First-principles data

When orthorhombic ordered Hg<sub>0.25</sub>Cd<sub>0.75</sub>O (space group Pmmm) (+3% axial strain in the [010] direction) is calculated with DFT (LDA), the calculated band gap is 0.00 eV.
In the lab, unstrained AuSn4 (Aea2) shows a volume of 24.84 Å³/atom (diffraction). When eta-AuSn<sub>4</sub> (space group Ccce) (-0.8% axial strain in the [001] direction) is calculated with DFT (PBEsol), the volume is 24.8 Å³/atom.
When cubic Ca-Zn-La compound CaZn<sub>2</sub>La (space group Fm-3m) is calculated with DFT (PBEsol), the formation energy is -0.27 eV/atom.
When hexagonal AlCo<sub>3</sub>Ge<sub>2</sub> (aluminum cobalt germanide) (space group P6/mmm) (with the lattice vectors of SnCo<sub>3</sub>Ge<sub>2</sub>) is calculated with r2SCAN+rVV10, the magnetic moment is 0.08 μB/atom.
We ran DFT (r2SCAN) on rhombohedral Ba-Rh-Ga compound Ba<sub>2</sub>Rh<sub>2</sub>Ga (space group R-3m) and found that its volume is 33.0 Å³/atom.
We ran DFT (PBEsol) on monoclinic Ge<sub>2</sub>PbSi<sub>2</sub> (space group Cm) and found that its formation energy is 0.20 eV/atom.
When hexagonal RbBeP (rubidium beryllium phosphide) (space group P-6m2) is calculated with hybrid DFT (HSE06), the electron effective mass is 0.32 m_e.
We ran DFT (PBEsol) on tetragonal ordered Cs<sub>0.5</sub>Na<sub>0.5</sub>InSi (space group P4mm) and found that its density of states within about 0.2 eV of the Fermi level is 0.168 states/eV per atom, its shear modulus (Hill average) is 8.78 GPa, its Young's modulus (Hill average) is 23.05 GPa, its elastic constant C11 is 48.16 GPa, its elastic constant C12 is 26.95 GPa and its elastic constant C13 is 10.49 GPa.
We ran MACE-MPA-0 (machine-learned potential) on hexagonal Hf<sub>2</sub>S (dihafnium sulfide) (space group P6<sub>3</sub>/mmc) (ε<sub>biax</sub> = -2.4% in the (10-10) plane) and found that its energy relative to the unstrained cell is 18.03 meV/atom and its mean in-plane stress, positive in tension is -6.252 GPa.
When monoclinic Cd<sub>2</sub>KRbS<sub>4</sub>Sr (space group Cm) is calculated with SG4, the energy of mixing from Rb2SrCd2S4 and K2SrCd2S4 in the C2/m structure is 0.739 meV/atom.
We ran DFT (PBEsol) on Pd6In3Hf2Ga (space group Cmmm) and found that its density of states within about 0.4 eV of the Fermi level is 0.374 states/eV per atom.
When trigonal Ba<sub>2</sub>SrSb<sub>2</sub> (barium strontium antimonide) (space group P-3m1) is calculated with DFT (r2SCAN), the volume is 43.1 Å³/atom.
We ran HSEsol on orthorhombic IrN<sub>2</sub> (iridium dinitride) (space group Pnnm) and found that its lowest optical phonon at the zone centre (negative if imaginary) is 182.0 cm⁻¹.
When orthorhombic Ti-Zn compound TiZn (space group Cmmm) is calculated with optB88-vdW, the volume is 15.4 Å³/atom.
We ran HSE06+BSE on spinel magnesium indate (space group Fd-3m) and found that its refractive index at 589 nm with excitons is 2.019.
When NICl (space group P-1) is calculated with rVV10, the volume is 30.4 Å³/atom.
We ran SevenNet-l3i5+D3(BJ) (machine-learned potential) on monoclinic Br<sub>4</sub>Cs<sub>2</sub>O<sub>2</sub>Os (space group C2/m) (remark: without LO-TO splitting) and found that its highest zone-center phonon is 940 cm-1.
When tetragonal ordered Hf<sub>0.5</sub>Zr<sub>0.5</sub>GeO<sub>4</sub> (space group I-4m2) is calculated with DFT (PBEsol), the hole mass (harmonic mean over directions) is 2.360 m_e, the shear modulus (Hill average) is 87.03 GPa, the Young's modulus (Hill average) is 229.3 GPa, the elastic constant C11 is 364.7 GPa and the elastic constant C12 is 80.15 GPa.
When trigonal BrKO<sub>6</sub>Pd (space group P312) is calculated with hybrid DFT (HSE06), the calculated smallest direct gap is 3.245 eV.
We ran DFT (PBEsol) on tetragonal ZrTaSi (zirconium tantalum silicide) (space group I4/mmm) (applied [001]–[100] shear of +3%) (remark: without LO-TO splitting) and found that its highest zone-center phonon is 356 cm-1.
When orthorhombic As<sub>2</sub>B<sub>3</sub>InSb<sub>2</sub> (space group Amm2) is calculated with DFT (PBEsol) (remark: without LO-TO splitting), the highest zone-center phonon is 593 cm-1.
When orthorhombic Hf-V-Pd compound HfV<sub>2</sub>Pd<sub>2</sub> (space group Cmcm) is calculated with DFT (r2SCAN), the formation energy is -0.28 eV/atom.
When trigonal ScInCu<sub>2</sub>O<sub>4</sub> (scandium indium copper oxide) (space group P-3m1) (1/1 superlattice) is calculated with r2SCAN0, the calculated band gap is 3.06 eV.
When tetragonal Ti-Ta-Al compound TiTa<sub>2</sub>Al<sub>2</sub> (space group P4/mbm) is calculated with mBEEF, the volume is 16.4 Å³/atom.